Computed values

PbFCl-type CaBrF
functional: r²SCAN
E_f: -3.30 eV/atom

tetragonal HgZnTe2 in P-4m2
functional: r²SCAN
E_f: -0.37 eV/atom

orthorhombic In2O3 in Pnma
functional: r2SCAN+rVV10
E_f: -1.71 eV/atom
experimental value: In2O3 (Ia-3): formation enthalpy = -221.3 kcal/mol (298 K)

hexagonal Nd10Bi3Te3 in P-62m
functional: r2SCAN+rVV10
E_f: -1.12 eV/atom

monoclinic TaSb3O8 in Pc
functional: r2SCAN+rVV10
E_f: -2.02 eV/atom

beta-NaGaO2
functional: HSE
E_f: -1.94 eV/atom

tetragonal Ba7CaCu16O16 in I-42m
functional: r2SCANh
E_f: -1.52 eV/atom

monoclinic Sc2Zr3N4 in C2/m
functional: r²SCAN
E_f: -1.83 eV/atom

LaSnBi in P4/nmm
functional: r²SCAN
E_f: -0.72 eV/atom

Ba8Mn8O23 in Amm2
functional: r2SCAN+U
E_f: -2.55 eV/atom

tetragonal Mn2Ga3 in I4/mmm
functional: r²SCAN
E_f: -0.12 eV/atom

CaSb2Te4 in R-3m
functional: r²SCAN
E_f: -0.60 eV/atom

Mg3Cd8ZnTe12 in P1
functional: HSEsol
E_f: -0.66 eV/atom

tetragonal CsRbS in P4/nmm
functional: r2SCAN+rVV10
E_f: -1.24 eV/atom

trigonal Mg2Al2Se4S in P-3m1
functional: r2SCAN+rVV10
E_f: -1.24 eV/atom

rhombohedral GaAlSbAs in R3m
functional: HSE06+D3
E_f: -0.27 eV/atom

orthorhombic Ca3TlBi2 in Immm
functional: r2SCAN+rVV10
E_f: -0.89 eV/atom

monoclinic CrSb2S4Br in C2/m
functional: r²SCAN
E_f: -0.59 eV/atom

monoclinic CaMg11Al in C2/m
functional: r²SCAN
E_f: -0.03 eV/atom

rhombohedral Ag2TeBr6 in R-3
functional: r2SCAN+rVV10
E_f: -0.41 eV/atom

monticellite (CaMgSiO4) in Pnma
functional: r²SCAN
E_f: -3.23 eV/atom
experimental value: formation enthalpy = -2251.3 kJ/mol (monticellite, 298 K)

WO3 in R3c
functional: r2SCAN+rVV10
E_f: -2.32 eV/atom
experimental value: WO3 (P21/c): formation enthalpy = -842.9 kJ/mol

monoclinic Sb3O2F5 in P2/c
functional: r2SCAN+rVV10
E_f: -2.18 eV/atom

orthorhombic K2PbCl4 in Pbam
functional: r2SCAN+rVV10
E_f: -1.94 eV/atom